crystal, space group, case, method, volume [Å³/atom], experiment
Co3RuSi4, R3, -1.5% [1-100] uniaxial strain, DFT-PBEsol, 11.2, -
Si3Sb4, P63/m, -, DFT-PBEsol, 31.4, -
Si2GeO6, C2, -1.5% [100] uniaxial strain, rigid-ion Morse (force field), 13.6, -
NiCo2Si6, Immm, -, DFT-PBE, 12.9, -
Co3C, Pnma, -, MACE-MPA-0 (machine-learned potential), 8.9, -
iron sesquioxide, R-3c, -, MACE-MPA-0 (machine-learned potential), 10.9, "Fe2O3 (C2/c): volume 10.07 Å³/atom (293 K, diffraction)"
NbTa2TiO8, Immm, -, DFT-PBEsol, 11.4, -
ZnMg5O6, P-3m1, -, MACE-MPA-0 (machine-learned potential), 9.7, -
cadmium(II) sulfide, P6_3mc, +0.5% equibiaxial strain in (10-10), Stillinger-Weber (force field), 25.0, unstrained CdS (F-43m): volume 24.81 Å³/atom (diffraction)
SnHfO4, Cmmm, -, DFT-r2SCAN, 12.3, -
yttrium tantalate, P-4m2, P = 2.5 GPa, PET-OMAD-S (machine-learned potential), 11.0, YTaO4 (P2/c) at ambient pressure: volume 12.21 Å³/atom (diffraction)
NiFeSSe, Pmm2, +1% equibiaxial strain in (001), rev-vdW-DF2, 17.4, -
ZnMgSSe, P3m1, +2.4% equibiaxial strain in (0001), MACE-MPA-0 (machine-learned potential), 24.2, -
AgKBr2, P-3m1, P = 1 GPa, DFT-PBEsol, 27.2, -
Mn2EuP2, P-3m1, -, DFT-PBEsol, 16.3, -
ZnMgSeTe, R3m, -, PET-OMat-S (machine-learned potential), 28.4, -
NiCo4Rh, Cm, +2% equibiaxial strain in (001), DFT-PBE, 11.8, -
NiTi7Si8, Pm, -2.4% equibiaxial strain in (001), DFT-r2SCAN, 14.0, -
Sb2Se3, Pnma, -, PET-OMAD-S+D3(BJ) (machine-learned potential), 24.6, volume 26.92 Å³/atom (diffraction)
YSc2N3, I4/mmm, -, WC, 12.4, -
bcc iron, -, -, RPBE, 11.8, "volume 11.78 Å³/atom (298 K, diffraction)"
CdZnBe2O4, Pm, -0.5% [100] uniaxial strain, MACE-MPA-0 (machine-learned potential), 10.1, -
V6PN2, P-31c, -, DFT (LDA), 11.2, -
Al2GaPAs2, P3m1, -, GFN1-xTB (tight binding), 22.1, -